Calculated properties

Li2La2Si2Ge (space group Cmc21, orthorhombic) was studied in PET-MAD-S 1.6 (machine-learned potential), where its average volume per atom equals 21.4 A^3/atom.

Within SevenNet-l3i5 (machine-learned potential), Si2GeC (space group P-4m2) is found to have an average volume per atom of 15.5 A^3/atom.

fluorite-type magnesium fluoride was studied in DFT (PBEsol), where its average volume per atom equals 10.0 A^3/atom. In experiments on MgF2 (P42/mnm), the volume is 10.88 Å³/atom (diffraction).

La3YO6 (space group R-3, rhombohedral) was studied in MACE-MPA-0 (machine-learned potential), where its average volume per atom equals 17.8 A^3/atom.

Sb2S3 (antimony trisulfide) (space group Pnma, orthorhombic) was studied in PBE+D3(BJ), where its average volume per atom equals 23.4 A^3/atom. In experiments on it, the volume is 24.33 Å³/atom (225 K, diffraction).

PbSiGe2 (space group P3m1) was studied in DFT (PBEsol), where its average volume per atom equals 25.8 A^3/atom.

Na2ZnHgH6 (space group Fm-3m, cubic) was studied in WC, where its average volume per atom equals 10.9 A^3/atom.

Within PW91, Pb4Te3S (space group Pm-3m, cubic) is found to have an average volume per atom of 33.3 A^3/atom.

ScInO3 (space group R3c, rhombohedral) was studied in SevenNet-l3i5 (machine-learned potential), where its average volume per atom equals 12.6 A^3/atom.

SnSi2GeO8 (space group C2, monoclinic) was studied in DFT (r2SCAN), where its average volume per atom equals 15.1 A^3/atom.

Cs2LiAgCl4 (space group P4mm, tetragonal) was studied in PBE+D3(BJ), where its average volume per atom equals 30.3 A^3/atom.

Within DFT (r2SCAN), AlGaP2 (space group P-4m2, tetragonal) is found to have an average volume per atom of 20.6 A^3/atom.

Within MACE-MPA-0 (machine-learned potential), WP2 (space group Cmc21) is found to have an average volume per atom of 14.6 A^3/atom. As measured, it has a volume of 14.64 Å³/atom (diffraction).

CoWMo2Si8 (space group Immm, orthorhombic) was studied in MACE-MPA-0 (machine-learned potential), where its average volume per atom equals 13.2 A^3/atom.

Within DFT (PBEsol), FeCo2NiB2 (space group Fmm2, orthorhombic) is found to have an average volume per atom of 8.5 A^3/atom.

InBr (indium(I) bromide) (space group Cmcm, orthorhombic) was studied in rev-vdW-DF2, where its average volume per atom equals 32.2 A^3/atom. Experiment gives it a volume of 32.67 Å³/atom (diffraction).

Within DFT (PBEsol), AlIn2GaPAs3 (space group Pm) is found to have an average volume per atom of 24.7 A^3/atom.

Within DFT (PBEsol), Al3InN4 (space group Pm-3m, cubic) is found to have an average volume per atom of 9.6 A^3/atom.

AgInBi (space group Imm2, orthorhombic) was studied in DFT (PBEsol), where its average volume per atom equals 24.1 A^3/atom.

RuRh (space group C2/m, monoclinic) was studied in DFT (PBE), where its average volume per atom equals 13.9 A^3/atom.

Within DFT (PBEsol), Sc3S2N (space group Immm, orthorhombic) is found to have an average volume per atom of 15.1 A^3/atom.

CoAgCu (space group P21/m, monoclinic) was studied in EAM (force field), where its average volume per atom equals 13.7 A^3/atom.

Within rVV10, W2Nb2SeS3Te4 (space group P3m1, trigonal) is found to have an average volume per atom of 23.6 A^3/atom.

AlPb3 (space group Pm-3m, cubic) was studied in PET-MAD-S 1.6 (machine-learned potential), where its average volume per atom equals 28.8 A^3/atom.

WS2 (tungsten disulfide) (space group P63/mmc, hexagonal) was studied in rVV10, where its average volume per atom equals 18.5 A^3/atom. Experimentally, it has a volume of 17.68 Å³/atom (diffraction).

hexagonal La2O3 (space group P-3m1) was studied in PBE+D3, where its average volume per atom equals 16.2 A^3/atom. Measurements on La2O3 (Ia-3) find a volume of 18.62 Å³/atom (diffraction).

Within DFT (PBE), Li4Zn4As3P (space group P-43m, cubic) is found to have an average volume per atom of 17.3 A^3/atom.

HfTiO4 (hafnium titanate) (space group P21, monoclinic) was studied in SevenNet-0 (machine-learned potential), where its average volume per atom equals 10.8 A^3/atom.

NbMoPd2Si2 (space group Pmn21, orthorhombic) was studied in PET-OMat-S (machine-learned potential), where its average volume per atom equals 14.9 A^3/atom.

CsKCd2Cl6 (space group Fm-3m, cubic) was studied in revPBE+D3(BJ), where its average volume per atom equals 29.3 A^3/atom.

TlAs (space group F-43m, cubic) was studied in DFT (PBE), where its average volume per atom equals 31.9 A^3/atom.

Within DFT (PBE), LiGaSe2 (lithium gallium selenide) (space group R3m, rhombohedral) is found to have an average volume per atom of 24.2 A^3/atom. Measurements on LiGaSe2 (Pna21) find a volume of 22.98 Å³/atom (diffraction).